r²SCAN gives CaF2 (space group Pnma, No. 62) (-3% uniaxial strain along [010]) an average volume per atom of 12.2 Å³ per atom. In the lab, unstrained CaF2 (Fm-3m) shows a volume of 13.59 Å³/atom (diffraction).

LDA predicts that Al4As3Sb (space group Cm) has an average volume per atom of 23.7 Å³ per atom.

PBE predicts that Nb5Fe4Si4 (space group I4/m, No. 87) has an average volume per atom of 14.0 Å³ per atom.

PET-OMat-S+D3(BJ) (machine-learned potential) gives chalcopyrite BeSiN2 (+2.4% uniaxial strain along [001]) an average volume per atom of 8.4 Å³ per atom. Experiment gives unstrained BeSiN2 (Pna21) a volume of 8.36 Å³/atom (diffraction).

SevenNet-l3i5 (machine-learned potential) gives Co2HfGa2 (space group I4/mmm, No. 139) (+1% uniaxial strain along [001]) an average volume per atom of 14.6 Å³ per atom.

MACE-MPA-0 (machine-learned potential) gives LaYAl2O6 (space group P4/mmm) (-1.5% biaxial strain in the (001) plane) an average volume per atom of 10.5 Å³ per atom.

MACE-MPA-0 (machine-learned potential) gives PdNiAgIn2 (space group P3m1, No. 156) (-1.5% biaxial strain in the (0001) plane) an average volume per atom of 18.4 Å³ per atom.

PBEsol predicts that NaSnN (space group P63mc) has an average volume per atom of 17.3 Å³ per atom. In the lab, it shows a volume of 17.44 Å³/atom (220 K, diffraction).